Relaxed structures from a DFT study of Pt on Mo's site in MoSe2 (P63/mmc)

They can include metastable forms and reference structures, such as a clean host or a free molecule. Learned potentials proposed many of the starting structures, and made any amorphous part.

A periodic cell (Mo17PtSe36, charge -2, net moment 2 μB), relaxed in HSE06:
54
Lattice="9.916 0 0 4.958 8.5875 0 0 0 13.0926" pbc="T T T"
Se 1.866 0.859 1.518
Se 4.999 0.892 1.488
Se 8.097 0.931 1.533
Se 8.334 6.62 1.617
Se 4.954 6.666 1.626
Se 11.531 6.664 1.586
Se 3.211 3.813 1.707
Se 6.62 3.866 1.671
Se 9.906 3.656 1.917
Pt 9.945 1.269 3.042
Mo 3.493 1.797 3.23
Mo 6.455 1.912 3.234
Mo 6.708 7.601 3.217
Mo 13.141 7.634 3.224
Mo 4.93 4.777 3.271
Mo 9.944 7.655 3.275
Mo 8.23 4.86 3.368
Mo 11.51 4.941 3.353
Se 1.71 0.989 4.787
Se 8.255 1.062 4.771
Se 4.958 6.721 4.848
Se 3.251 3.775 4.867
Se 6.564 3.826 4.915
Se 4.994 0.922 5.004
Se 8.268 6.76 4.953
Se 11.59 6.79 4.977
Se 9.89 4.016 5.096
Se 3.305 1.921 8.164
Se 6.614 1.922 8.166
Se 9.917 1.919 8.162
Se 4.955 4.785 8.159
Se 8.261 4.782 8.154
Se 11.569 4.782 8.154
Se 6.607 7.646 8.164
Se 9.917 7.644 8.162
Se 13.225 7.649 8.163
Mo 1.658 0.969 9.805
Mo 4.963 0.969 9.802
Mo 8.27 0.971 9.805
Mo 3.308 3.834 9.803
Mo 6.613 3.837 9.803
Mo 9.919 3.835 9.794
Mo 4.961 6.693 9.803
Mo 8.266 6.689 9.798
Mo 11.574 6.691 9.799
Se 3.309 1.922 11.439
Se 6.61 1.924 11.439
Se 9.919 1.925 11.442
Se 4.955 4.783 11.443
Se 8.267 4.779 11.44
Se 11.564 4.78 11.441
Se 6.613 7.64 11.439
Se 9.916 7.639 11.435
Se 13.22 7.643 11.44

A periodic cell (Mo17PtSe36, charge -2), relaxed in HSE06:
54
Lattice="9.916 0 0 4.958 8.5875 0 0 0 13.0926" pbc="T T T"
Se 1.863 0.87 1.514
Se 4.975 0.899 1.515
Se 8.076 0.914 1.526
Se 8.33 6.61 1.618
Se 11.523 6.627 1.61
Se 4.963 6.683 1.623
Se 3.257 3.844 1.676
Se 6.619 3.872 1.664
Se 9.9 3.613 1.926
Pt 9.928 1.264 3.029
Mo 3.461 1.876 3.232
Mo 6.456 1.923 3.232
Mo 6.715 7.622 3.215
Mo 13.132 7.628 3.222
Mo 4.941 4.795 3.272
Mo 9.932 7.638 3.275
Mo 8.228 4.846 3.372
Mo 11.552 4.869 3.361
Se 1.698 1.007 4.781
Se 8.248 1.056 4.765
Se 4.964 6.741 4.85
Se 3.304 3.802 4.9
Se 6.562 3.828 4.921
Se 4.976 0.925 4.976
Se 8.266 6.755 4.951
Se 11.583 6.758 4.957
Se 9.892 4.004 5.1
Se 3.306 1.921 8.165
Se 6.613 1.922 8.166
Se 9.917 1.919 8.162
Se 4.957 4.787 8.159
Se 8.262 4.781 8.154
Se 11.569 4.782 8.154
Se 6.608 7.647 8.165
Se 9.918 7.644 8.162
Se 13.224 7.649 8.164
Mo 1.657 0.97 9.806
Mo 4.963 0.969 9.803
Mo 8.269 0.971 9.806
Mo 3.308 3.835 9.802
Mo 6.613 3.836 9.803
Mo 9.919 3.834 9.794
Mo 4.961 6.694 9.804
Mo 8.267 6.688 9.799
Mo 11.574 6.69 9.799
Se 3.309 1.924 11.44
Se 6.611 1.924 11.441
Se 9.919 1.924 11.443
Se 4.956 4.784 11.444
Se 8.267 4.779 11.441
Se 11.564 4.779 11.44
Se 6.614 7.64 11.44
Se 9.917 7.639 11.436
Se 13.22 7.643 11.442

A periodic cell (Mo17PtSe36, charge -1, net moment 3 μB), relaxed in HSE06 with forces of up to 0.15 eV/Å left:
54
Lattice="9.916 0 0 4.958 8.5875 0 0 0 13.0926" pbc="T T T"
Se 1.837 0.841 1.535
Se 8.091 0.881 1.509
Se 4.992 0.885 1.553
Se 4.948 6.638 1.625
Se 8.328 6.602 1.63
Se 11.524 6.639 1.596
Se 3.228 3.805 1.711
Se 6.631 3.837 1.681
Se 9.918 3.664 1.905
Pt 9.906 1.28 3.04
Mo 3.446 1.801 3.243
Mo 6.528 1.896 3.244
Mo 6.684 7.57 3.227
Mo 13.15 7.61 3.23
Mo 4.941 4.764 3.284
Mo 9.936 7.621 3.288
Mo 8.252 4.83 3.382
Mo 11.524 4.917 3.368
Se 1.677 0.971 4.794
Se 8.257 1.011 4.81
Se 3.268 3.765 4.891
Se 6.581 3.796 4.927
Se 4.952 6.696 4.867
Se 4.991 0.914 4.964
Se 8.261 6.741 4.963
Se 11.591 6.772 4.987
Se 9.907 4.023 5.105
Se 3.305 1.9 8.179
Se 6.614 1.901 8.181
Se 9.918 1.9 8.18
Se 4.958 4.764 8.176
Se 8.261 4.763 8.174
Se 11.571 4.763 8.173
Se 6.609 7.627 8.18
Se 9.918 7.625 8.179
Se 13.226 7.628 8.18
Mo 4.963 0.949 9.815
Mo 1.658 0.95 9.819
Mo 8.271 0.951 9.82
Mo 3.31 3.814 9.816
Mo 6.615 3.815 9.817
Mo 9.921 3.816 9.811
Mo 4.963 6.673 9.817
Mo 8.268 6.671 9.813
Mo 11.575 6.672 9.814
Se 9.917 7.621 11.449
Se 3.31 1.903 11.451
Se 6.61 1.903 11.452
Se 9.919 1.905 11.455
Se 4.957 4.762 11.455
Se 8.268 4.76 11.453
Se 11.566 4.761 11.453
Se 6.614 7.62 11.452
Se 13.222 7.622 11.452

A periodic cell (Mo17PtSe36, charge -1, net moment 1 μB), relaxed in HSE06:
54
Lattice="9.916 0 0 4.958 8.5875 0 0 0 13.0926" pbc="T T T"
Se 1.847 0.865 1.539
Se 4.963 0.877 1.536
Se 8.057 0.868 1.518
Se 8.325 6.591 1.634
Se 11.514 6.603 1.622
Se 4.964 6.658 1.629
Se 3.274 3.831 1.68
Se 6.646 3.841 1.681
Se 9.917 3.618 1.921
Pt 9.889 1.282 3.026
Mo 3.461 1.879 3.244
Mo 6.474 1.886 3.24
Mo 6.698 7.603 3.224
Mo 13.132 7.602 3.228
Mo 4.955 4.767 3.282
Mo 9.923 7.617 3.289
Mo 8.246 4.822 3.398
Mo 11.577 4.842 3.37
Se 1.677 1.011 4.775
Se 8.229 1.005 4.788
Se 3.32 3.792 4.92
Se 6.584 3.799 4.934
Se 4.962 6.718 4.86
Se 4.97 0.905 4.981
Se 8.258 6.747 4.962
Se 11.579 6.731 4.967
Se 9.899 4.013 5.111
Se 3.306 1.9 8.18
Se 6.615 1.901 8.181
Se 9.918 1.899 8.179
Se 4.96 4.767 8.176
Se 8.262 4.763 8.174
Se 11.572 4.762 8.174
Se 6.609 7.628 8.18
Se 9.918 7.624 8.179
Se 13.226 7.629 8.18
Mo 4.963 0.949 9.816
Mo 1.658 0.95 9.82
Mo 8.27 0.951 9.82
Mo 3.311 3.814 9.816
Mo 6.614 3.815 9.817
Mo 9.921 3.814 9.81
Mo 4.963 6.674 9.817
Mo 8.268 6.67 9.814
Mo 11.575 6.671 9.814
Se 9.918 7.62 11.448
Se 3.31 1.904 11.451
Se 6.611 1.903 11.452
Se 9.919 1.904 11.456
Se 4.959 4.763 11.456
Se 8.268 4.759 11.453
Se 11.567 4.76 11.452
Se 6.614 7.621 11.453
Se 13.222 7.622 11.453

A periodic cell (Mo17PtSe36, charge +1, net moment 3 μB), relaxed in HSE06:
54
Lattice="9.916 0 0 4.958 8.5875 0 0 0 13.0926" pbc="T T T"
Se 4.957 0.936 1.599
Se 3.306 3.819 1.639
Se 6.611 3.821 1.637
Se 4.96 6.68 1.637
Se 8.29 6.696 1.584
Se 11.548 6.69 1.596
Se 1.674 0.926 1.664
Se 8.262 0.954 1.685
Se 9.903 3.856 1.661
Mo 3.363 1.9 3.27
Mo 6.537 1.906 3.27
Pt 9.955 1.937 3.27
Mo 4.958 4.772 3.27
Mo 11.589 4.831 3.27
Mo 8.231 4.855 3.27
Mo 6.666 7.563 3.27
Mo 9.911 7.631 3.27
Mo 13.178 7.569 3.269
Se 1.674 0.926 4.876
Se 4.956 0.934 4.941
Se 8.263 0.953 4.854
Se 3.307 3.819 4.901
Se 6.612 3.821 4.903
Se 9.903 3.856 4.878
Se 4.96 6.679 4.903
Se 11.549 6.69 4.944
Se 8.29 6.695 4.956
Se 3.304 1.908 8.181
Se 6.611 1.908 8.181
Se 9.915 1.908 8.181
Se 4.957 4.77 8.182
Se 8.263 4.77 8.181
Se 11.568 4.77 8.181
Se 6.61 7.634 8.181
Se 9.916 7.634 8.183
Se 13.221 7.634 8.18
Mo 1.655 0.958 9.816
Mo 4.962 0.959 9.816
Mo 8.268 0.958 9.816
Mo 3.308 3.82 9.816
Mo 6.614 3.82 9.816
Mo 9.92 3.819 9.816
Mo 4.961 6.683 9.816
Mo 8.267 6.683 9.816
Mo 11.573 6.682 9.816
Se 4.957 4.77 11.45
Se 9.917 7.633 11.448
Se 3.304 1.908 11.451
Se 6.611 1.908 11.451
Se 9.915 1.908 11.45
Se 8.264 4.77 11.45
Se 11.568 4.77 11.451
Se 6.61 7.634 11.45
Se 13.221 7.634 11.451

A periodic cell (Mo17PtSe36, charge +2), relaxed in DD-RSH-CAM:
54
Lattice="9.916 0 0 4.958 8.5875 0 0 0 13.0926" pbc="T T T"
Se 8.296 6.702 1.521
Se 4.963 0.938 1.601
Se 3.28 3.805 1.644
Se 6.591 3.817 1.617
Se 4.948 6.662 1.615
Se 11.552 6.695 1.599
Se 1.708 0.854 1.663
Se 8.341 0.998 1.739
Se 9.856 3.924 1.658
Mo 3.344 1.865 3.27
Mo 6.538 1.935 3.27
Pt 10.112 2.029 3.269
Mo 4.954 4.769 3.269
Mo 11.548 4.83 3.269
Mo 8.141 4.924 3.269
Mo 6.677 7.45 3.27
Mo 9.899 7.627 3.269
Mo 13.21 7.55 3.269
Se 8.341 0.996 4.8
Se 1.708 0.854 4.879
Se 4.963 0.936 4.939
Se 3.28 3.805 4.895
Se 6.593 3.816 4.923
Se 9.856 3.926 4.879
Se 4.947 6.66 4.924
Se 11.552 6.695 4.939
Se 8.297 6.701 5.017
Se 3.3 1.905 8.18
Se 6.609 1.906 8.18
Se 9.914 1.906 8.181
Se 4.951 4.766 8.182
Se 8.258 4.768 8.183
Se 11.565 4.769 8.18
Se 6.606 7.631 8.184
Se 9.916 7.635 8.185
Se 13.218 7.633 8.18
Mo 1.653 0.957 9.818
Mo 4.96 0.959 9.816
Mo 8.266 0.958 9.816
Mo 3.304 3.817 9.816
Mo 6.61 3.817 9.817
Mo 9.917 3.818 9.815
Mo 4.957 6.681 9.816
Mo 8.265 6.682 9.816
Mo 11.572 6.681 9.817
Se 8.26 4.768 11.448
Se 6.605 7.63 11.45
Se 9.917 7.633 11.448
Se 3.302 1.906 11.453
Se 6.609 1.905 11.453
Se 9.913 1.907 11.452
Se 4.951 4.767 11.45
Se 11.564 4.768 11.452
Se 13.218 7.633 11.453

A periodic cell (Mo17PtSe36), relaxed in DD-RSH-CAM:
54
Lattice="9.916 0 0 4.958 8.5875 0 0 0 13.0926" pbc="T T T"
Se 1.92 0.765 1.452
Se 5.007 0.914 1.613
Se 8.17 0.972 1.583
Se 8.342 6.567 1.631
Se 4.944 6.659 1.638
Se 3.204 3.806 1.688
Se 6.553 3.867 1.662
Se 11.559 6.623 1.653
Se 9.845 3.678 1.87
Pt 10.1 1.361 3.029
Mo 3.321 1.829 3.248
Mo 6.721 7.58 3.22
Mo 13.184 7.656 3.25
Mo 6.527 1.99 3.271
Mo 4.896 4.765 3.292
Mo 9.943 7.598 3.291
Mo 8.147 4.791 3.382
Mo 11.489 4.801 3.381
Se 8.363 1.13 4.764
Se 1.743 0.87 4.865
Se 4.976 0.928 4.92
Se 3.245 3.769 4.926
Se 4.96 6.723 4.868
Se 11.607 6.739 4.949
Se 6.506 3.836 4.974
Se 8.269 6.707 4.966
Se 9.848 4.028 5.104
Se 3.301 1.902 8.18
Se 6.608 1.904 8.18
Se 9.915 1.902 8.181
Se 4.948 4.771 8.178
Se 8.255 4.765 8.178
Se 11.564 4.768 8.174
Se 6.604 7.629 8.183
Se 9.915 7.629 8.179
Se 13.218 7.634 8.178
Mo 1.654 0.953 9.821
Mo 4.96 0.953 9.815
Mo 8.265 0.955 9.819
Mo 3.302 3.818 9.814
Mo 6.606 3.818 9.816
Mo 9.916 3.817 9.811
Mo 4.954 6.679 9.816
Mo 8.264 6.675 9.813
Mo 11.57 6.677 9.815
Se 3.307 1.907 11.45
Se 6.608 7.62 11.449
Se 9.913 7.625 11.45
Se 6.606 1.907 11.45
Se 9.914 1.906 11.455
Se 4.948 4.767 11.452
Se 8.26 4.762 11.45
Se 11.56 4.765 11.452
Se 13.215 7.629 11.454

A periodic cell (Mo17PtSe36, charge -1, net moment 1 μB), relaxed in DD-RSH-CAM with forces of up to 0.11 eV/Å left:
54
Lattice="9.916 0 0 4.958 8.5875 0 0 0 13.0926" pbc="T T T"
Se 1.885 0.826 1.5
Se 8.095 0.914 1.547
Se 4.982 0.89 1.569
Se 8.332 6.58 1.63
Se 11.533 6.601 1.64
Se 4.96 6.67 1.635
Se 3.256 3.82 1.681
Se 6.605 3.858 1.674
Se 9.887 3.618 1.904
Pt 9.972 1.274 3.03
Mo 3.405 1.87 3.245
Mo 6.718 7.598 3.224
Mo 13.149 7.621 3.239
Mo 6.481 1.934 3.254
Mo 4.933 4.779 3.287
Mo 9.931 7.601 3.291
Mo 8.205 4.807 3.386
Mo 11.54 4.807 3.375
Se 1.714 0.958 4.815
Se 8.282 1.064 4.772
Se 3.301 3.783 4.922
Se 6.549 3.823 4.948
Se 4.966 6.73 4.865
Se 4.969 0.91 4.957
Se 8.265 6.724 4.967
Se 11.589 6.722 4.957
Se 9.88 3.989 5.11
Se 3.305 1.9 8.178
Se 6.613 1.901 8.178
Se 9.917 1.898 8.177
Se 4.955 4.769 8.173
Se 8.261 4.762 8.171
Se 11.569 4.762 8.169
Se 6.608 7.627 8.178
Se 9.919 7.624 8.176
Se 13.223 7.63 8.176
Mo 1.657 0.95 9.819
Mo 4.964 0.949 9.813
Mo 8.269 0.951 9.818
Mo 3.308 3.815 9.813
Mo 6.612 3.816 9.814
Mo 9.92 3.813 9.808
Mo 4.96 6.676 9.815
Mo 8.267 6.67 9.811
Mo 11.574 6.671 9.812
Se 3.311 1.904 11.449
Se 6.609 1.905 11.45
Se 9.917 7.62 11.447
Se 9.917 1.903 11.455
Se 4.955 4.764 11.453
Se 8.266 4.758 11.45
Se 11.564 4.759 11.451
Se 6.613 7.619 11.45
Se 13.219 7.624 11.453

A periodic cell (Mo17PtSe36, charge -2), relaxed in DD-RSH-CAM:
54
Lattice="9.916 0 0 4.958 8.5875 0 0 0 13.0926" pbc="T T T"
Se 1.871 0.881 1.52
Se 8.057 0.91 1.526
Se 4.965 0.913 1.553
Se 8.329 6.597 1.628
Se 11.517 6.603 1.622
Se 4.97 6.701 1.627
Se 3.285 3.861 1.663
Se 6.613 3.882 1.653
Se 9.904 3.6 1.922
Pt 9.92 1.248 3.027
Mo 3.438 1.939 3.242
Mo 6.468 1.967 3.241
Mo 6.726 7.622 3.221
Mo 13.122 7.618 3.225
Mo 4.947 4.809 3.275
Mo 9.925 7.617 3.281
Mo 8.212 4.81 3.37
Mo 11.583 4.821 3.358
Se 1.691 1.026 4.78
Se 8.239 1.055 4.767
Se 3.327 3.83 4.918
Se 6.559 3.843 4.934
Se 4.966 6.757 4.856
Se 4.967 0.931 4.955
Se 8.267 6.731 4.95
Se 11.577 6.725 4.953
Se 9.896 3.969 5.09
Se 11.568 4.78 8.149
Se 3.305 1.92 8.162
Se 6.613 1.921 8.163
Se 9.916 1.918 8.159
Se 4.957 4.791 8.155
Se 8.264 4.78 8.15
Se 6.608 7.647 8.162
Se 9.918 7.645 8.158
Se 13.223 7.649 8.16
Mo 1.657 0.971 9.803
Mo 4.963 0.969 9.8
Mo 8.269 0.971 9.804
Mo 3.308 3.836 9.798
Mo 6.614 3.837 9.8
Mo 9.92 3.833 9.793
Mo 4.962 6.696 9.801
Mo 8.268 6.689 9.796
Mo 11.574 6.689 9.796
Se 3.31 1.925 11.437
Se 6.61 1.924 11.439
Se 9.918 1.923 11.443
Se 4.957 4.785 11.441
Se 8.267 4.778 11.439
Se 11.564 4.779 11.438
Se 6.615 7.641 11.438
Se 9.917 7.638 11.435
Se 13.218 7.643 11.44

A periodic cell (Mo17PtSe36, charge -2), relaxed in DD-RSH-CAM:
54
Lattice="9.916 0 0 4.958 8.5875 0 0 0 13.0926" pbc="T T T"
Se 1.857 0.878 1.515
Se 4.969 0.897 1.517
Se 8.078 0.911 1.519
Se 8.326 6.619 1.611
Se 11.521 6.627 1.607
Se 4.965 6.686 1.628
Se 3.264 3.845 1.673
Se 6.625 3.865 1.667
Se 9.902 3.624 1.913
Pt 9.923 1.268 3.035
Mo 3.457 1.878 3.233
Mo 6.46 1.908 3.233
Mo 6.717 7.625 3.219
Mo 13.129 7.63 3.224
Mo 4.944 4.794 3.273
Mo 9.927 7.631 3.277
Mo 8.236 4.858 3.368
Mo 11.554 4.868 3.357
Se 1.693 1.014 4.787
Se 8.246 1.051 4.777
Se 4.964 6.742 4.849
Se 3.308 3.808 4.902
Se 6.572 3.822 4.916
Se 4.971 0.922 4.977
Se 8.264 6.756 4.959
Se 11.579 6.752 4.959
Se 9.893 3.995 5.101
Se 3.306 1.921 8.164
Se 6.613 1.922 8.165
Se 9.917 1.918 8.162
Se 4.957 4.788 8.158
Se 8.263 4.781 8.152
Se 11.568 4.781 8.152
Se 6.608 7.647 8.164
Se 9.918 7.644 8.161
Se 13.224 7.649 8.162
Mo 1.657 0.97 9.805
Mo 4.963 0.969 9.802
Mo 8.269 0.97 9.806
Mo 3.308 3.835 9.802
Mo 6.613 3.836 9.803
Mo 9.919 3.834 9.794
Mo 4.961 6.694 9.803
Mo 8.267 6.688 9.798
Mo 11.574 6.689 9.799
Se 3.309 1.924 11.44
Se 6.61 1.924 11.441
Se 9.918 1.924 11.444
Se 4.957 4.784 11.444
Se 8.268 4.778 11.442
Se 11.564 4.779 11.441
Se 6.614 7.64 11.44
Se 9.917 7.639 11.436
Se 13.219 7.643 11.441

A periodic cell (Mo17PtSe36, charge +1, net moment 1 μB), relaxed in DD-RSH-CAM:
54
Lattice="9.916 0 0 4.958 8.5875 0 0 0 13.0926" pbc="T T T"
Se 1.879 0.783 1.477
Se 4.978 0.917 1.619
Se 8.149 0.935 1.56
Se 4.95 6.645 1.629
Se 8.333 6.593 1.627
Se 3.221 3.816 1.694
Se 6.594 3.855 1.678
Se 11.545 6.626 1.657
Se 9.869 3.711 1.858
Pt 10.046 1.401 3.024
Mo 6.689 7.58 3.23
Mo 13.191 7.641 3.248
Mo 3.307 1.847 3.26
Mo 6.537 1.944 3.269
Mo 4.917 4.761 3.298
Mo 9.93 7.612 3.301
Mo 8.2 4.828 3.396
Mo 11.513 4.813 3.397
Se 8.329 1.08 4.796
Se 1.704 0.898 4.866
Se 4.96 0.936 4.928
Se 3.266 3.783 4.948
Se 4.958 6.709 4.886
Se 6.549 3.82 4.971
Se 8.262 6.736 4.987
Se 11.607 6.756 4.96
Se 9.873 4.072 5.124
Se 3.301 1.896 8.188
Se 6.609 1.898 8.189
Se 9.915 1.897 8.191
Se 4.952 4.765 8.187
Se 8.255 4.761 8.189
Se 11.566 4.764 8.185
Se 6.606 7.625 8.191
Se 9.915 7.624 8.188
Se 13.22 7.628 8.189
Mo 1.655 0.949 9.829
Mo 4.961 0.948 9.823
Mo 8.267 0.95 9.827
Mo 3.305 3.813 9.822
Mo 6.609 3.813 9.824
Mo 9.918 3.813 9.82
Mo 4.958 6.674 9.825
Mo 8.266 6.672 9.822
Mo 11.572 6.674 9.823
Se 3.307 1.902 11.457
Se 6.606 1.901 11.458
Se 9.915 1.902 11.463
Se 4.951 4.761 11.46
Se 8.261 4.758 11.458
Se 11.563 4.76 11.459
Se 6.609 7.617 11.457
Se 9.914 7.622 11.458
Se 13.217 7.623 11.461

A periodic cell (Mo17PtSe36, net moment 2 μB), relaxed in DD-RSH-CAM:
54
Lattice="9.916 0 0 4.958 8.5875 0 0 0 13.0926" pbc="T T T"
Se 1.849 0.84 1.515
Se 8.078 0.882 1.516
Se 4.961 0.897 1.588
Se 8.322 6.597 1.626
Se 11.519 6.599 1.639
Se 4.961 6.661 1.625
Se 3.266 3.831 1.685
Se 6.63 3.849 1.681
Se 9.897 3.655 1.885
Pt 9.924 1.323 3.016
Mo 3.383 1.887 3.249
Mo 6.515 1.911 3.248
Mo 6.691 7.597 3.226
Mo 13.154 7.615 3.233
Mo 4.946 4.779 3.289
Mo 9.917 7.606 3.294
Mo 8.24 4.828 3.392
Mo 11.557 4.817 3.387
Se 1.675 0.976 4.809
Se 8.263 1.026 4.795
Se 4.959 0.922 4.94
Se 3.315 3.795 4.935
Se 6.579 3.807 4.943
Se 4.961 6.725 4.872
Se 8.255 6.742 4.976
Se 11.588 6.738 4.963
Se 9.896 4.029 5.115
Se 3.302 1.904 8.181
Se 6.611 1.904 8.182
Se 9.915 1.903 8.182
Se 4.956 4.771 8.179
Se 8.259 4.767 8.179
Se 11.568 4.767 8.177
Se 6.607 7.633 8.183
Se 9.916 7.63 8.181
Se 13.222 7.633 8.182
Mo 1.655 0.955 9.822
Mo 4.961 0.954 9.816
Mo 8.267 0.955 9.822
Mo 3.308 3.819 9.816
Mo 6.612 3.819 9.817
Mo 9.919 3.818 9.813
Mo 4.96 6.68 9.818
Mo 8.266 6.676 9.816
Mo 11.572 6.677 9.816
Se 3.308 1.909 11.451
Se 6.606 1.908 11.452
Se 9.915 1.908 11.458
Se 4.955 4.767 11.454
Se 8.264 4.764 11.453
Se 11.565 4.764 11.453
Se 6.612 7.624 11.453
Se 9.916 7.625 11.45
Se 13.218 7.626 11.454

A periodic cell (Mo17PtSe36, charge -2, net moment 2 μB), relaxed in DD-RSH-CAM:
54
Lattice="9.916 0 0 4.958 8.5875 0 0 0 13.0926" pbc="T T T"
Se 1.864 0.86 1.517
Se 4.997 0.892 1.486
Se 8.098 0.931 1.53
Se 8.332 6.623 1.614
Se 4.954 6.666 1.626
Se 11.531 6.665 1.586
Se 3.212 3.814 1.705
Se 6.621 3.864 1.669
Se 9.905 3.664 1.907
Pt 9.943 1.276 3.046
Mo 3.49 1.798 3.23
Mo 6.456 1.908 3.233
Mo 6.707 7.601 3.218
Mo 13.143 7.633 3.225
Mo 4.931 4.776 3.271
Mo 9.943 7.654 3.275
Mo 8.233 4.864 3.366
Mo 11.51 4.939 3.352
Se 1.711 0.988 4.793
Se 8.254 1.06 4.778
Se 4.958 6.719 4.85
Se 3.252 3.776 4.869
Se 6.566 3.825 4.915
Se 4.993 0.922 5.006
Se 8.267 6.76 4.955
Se 11.589 6.789 4.977
Se 9.89 4.014 5.096
Se 3.305 1.921 8.163
Se 6.613 1.922 8.165
Se 9.917 1.918 8.162
Se 4.955 4.785 8.158
Se 8.261 4.781 8.152
Se 11.569 4.781 8.153
Se 6.607 7.646 8.163
Se 9.917 7.644 8.162
Se 13.225 7.649 8.162
Mo 1.658 0.969 9.805
Mo 4.963 0.968 9.802
Mo 8.27 0.97 9.806
Mo 3.308 3.834 9.803
Mo 6.613 3.837 9.803
Mo 9.919 3.835 9.795
Mo 4.961 6.693 9.803
Mo 8.266 6.688 9.798
Mo 11.574 6.691 9.799
Se 3.309 1.922 11.44
Se 6.61 1.923 11.44
Se 9.918 1.924 11.443
Se 4.955 4.783 11.444
Se 8.267 4.778 11.441
Se 11.563 4.779 11.442
Se 6.613 7.64 11.44
Se 9.916 7.639 11.435
Se 13.22 7.643 11.441

A periodic cell (Mo17PtSe36, charge -1, net moment 3 μB), relaxed in DD-RSH-CAM with forces of up to 0.12 eV/Å left:
54
Lattice="9.916 0 0 4.958 8.5875 0 0 0 13.0926" pbc="T T T"
Se 1.838 0.84 1.534
Se 8.091 0.882 1.508
Se 4.992 0.884 1.552
Se 4.948 6.638 1.624
Se 8.327 6.604 1.627
Se 11.526 6.64 1.595
Se 3.228 3.805 1.71
Se 6.631 3.837 1.679
Se 9.917 3.671 1.896
Pt 9.906 1.287 3.041
Mo 3.446 1.801 3.243
Mo 6.528 1.897 3.244
Mo 6.683 7.569 3.228
Mo 13.152 7.61 3.231
Mo 4.941 4.763 3.283
Mo 9.936 7.62 3.288
Mo 8.251 4.831 3.381
Mo 11.523 4.916 3.367
Se 1.679 0.968 4.799
Se 8.255 1.011 4.813
Se 3.268 3.765 4.892
Se 6.581 3.796 4.928
Se 4.951 6.695 4.869
Se 4.991 0.913 4.966
Se 8.262 6.741 4.965
Se 11.591 6.771 4.988
Se 9.906 4.022 5.106
Se 3.305 1.9 8.179
Se 6.614 1.9 8.18
Se 9.918 1.9 8.179
Se 4.958 4.764 8.175
Se 8.261 4.762 8.173
Se 11.571 4.762 8.172
Se 6.609 7.627 8.18
Se 9.917 7.625 8.178
Se 13.226 7.628 8.179
Mo 4.963 0.949 9.815
Mo 1.659 0.95 9.82
Mo 8.271 0.951 9.82
Mo 3.31 3.814 9.816
Mo 6.614 3.815 9.817
Mo 9.921 3.816 9.811
Mo 4.963 6.673 9.817
Mo 8.268 6.671 9.813
Mo 11.575 6.672 9.814
Se 9.917 7.621 11.45
Se 3.31 1.903 11.452
Se 6.61 1.902 11.453
Se 9.919 1.905 11.456
Se 4.957 4.762 11.456
Se 8.268 4.76 11.454
Se 11.566 4.761 11.454
Se 6.614 7.62 11.453
Se 13.222 7.622 11.453

A periodic cell (Mo17PtSe36, charge -1, net moment 1 μB), relaxed in DD-RSH-CAM:
54
Lattice="9.916 0 0 4.958 8.5875 0 0 0 13.0926" pbc="T T T"
Se 1.846 0.863 1.538
Se 4.965 0.876 1.535
Se 8.061 0.87 1.517
Se 8.324 6.594 1.633
Se 11.516 6.607 1.619
Se 4.963 6.657 1.629
Se 3.271 3.828 1.68
Se 6.645 3.84 1.68
Se 9.915 3.633 1.909
Pt 9.89 1.291 3.029
Mo 3.46 1.872 3.245
Mo 6.477 1.884 3.24
Mo 6.696 7.601 3.225
Mo 13.135 7.603 3.23
Mo 4.954 4.766 3.282
Mo 9.924 7.617 3.289
Mo 8.246 4.824 3.396
Mo 11.573 4.847 3.369
Se 1.68 1.005 4.782
Se 8.229 1.005 4.794
Se 3.316 3.789 4.919
Se 6.584 3.798 4.934
Se 4.961 6.715 4.862
Se 4.972 0.903 4.983
Se 8.259 6.747 4.963
Se 11.581 6.733 4.97
Se 9.898 4.013 5.11
Se 3.306 1.9 8.18
Se 6.614 1.901 8.181
Se 9.918 1.899 8.178
Se 4.959 4.767 8.175
Se 8.262 4.762 8.172
Se 11.571 4.762 8.172
Se 6.609 7.627 8.18
Se 9.918 7.624 8.178
Se 13.226 7.628 8.179
Mo 4.963 0.949 9.816
Mo 1.658 0.95 9.82
Mo 8.271 0.951 9.821
Mo 3.311 3.814 9.815
Mo 6.614 3.815 9.817
Mo 9.921 3.814 9.81
Mo 4.963 6.674 9.818
Mo 8.268 6.67 9.814
Mo 11.575 6.671 9.814
Se 9.918 7.619 11.449
Se 3.31 1.904 11.452
Se 6.61 1.903 11.453
Se 9.919 1.904 11.457
Se 4.958 4.763 11.456
Se 8.268 4.759 11.454
Se 11.567 4.759 11.453
Se 6.614 7.621 11.454
Se 13.222 7.622 11.454

A periodic cell (Mo17PtSe36, charge +1, net moment 3 μB), relaxed in DD-RSH-CAM:
54
Lattice="9.916 0 0 4.958 8.5875 0 0 0 13.0926" pbc="T T T"
Se 4.957 0.935 1.597
Se 3.306 3.819 1.639
Se 6.611 3.821 1.636
Se 4.96 6.68 1.636
Se 8.291 6.697 1.581
Se 11.547 6.691 1.593
Se 1.678 0.924 1.662
Se 8.26 0.953 1.684
Se 9.903 3.86 1.658
Mo 3.363 1.899 3.27
Mo 6.536 1.905 3.27
Pt 9.956 1.937 3.27
Mo 4.958 4.772 3.27
Mo 11.588 4.831 3.27
Mo 8.231 4.856 3.27
Mo 6.667 7.563 3.269
Mo 9.911 7.631 3.27
Mo 13.178 7.569 3.269
Se 1.678 0.924 4.879
Se 4.956 0.933 4.943
Se 8.26 0.952 4.856
Se 3.306 3.819 4.901
Se 6.612 3.82 4.904
Se 9.903 3.86 4.881
Se 4.96 6.679 4.904
Se 11.548 6.691 4.946
Se 8.291 6.696 4.959
Se 3.304 1.907 8.18
Se 6.611 1.907 8.18
Se 9.915 1.908 8.181
Se 4.957 4.77 8.181
Se 8.263 4.77 8.18
Se 11.568 4.77 8.18
Se 6.61 7.634 8.181
Se 9.916 7.634 8.183
Se 13.221 7.634 8.18
Mo 1.655 0.959 9.816
Mo 4.962 0.959 9.816
Mo 8.268 0.958 9.816
Mo 3.309 3.82 9.816
Mo 6.615 3.82 9.816
Mo 9.92 3.819 9.816
Mo 4.961 6.683 9.816
Mo 8.267 6.683 9.816
Mo 11.573 6.683 9.816
Se 9.916 7.633 11.449
Se 3.304 1.908 11.452
Se 6.611 1.907 11.452
Se 9.915 1.908 11.451
Se 4.957 4.77 11.451
Se 8.263 4.77 11.451
Se 11.567 4.769 11.452
Se 6.61 7.634 11.451
Se 13.221 7.634 11.452
